DFT results

We ran r2SCAN on γ''-NbNi3 and found that its volume per atom is 12.1 Å^3/atom. Experiment gives it a volume of 12.14 Å³/atom (diffraction).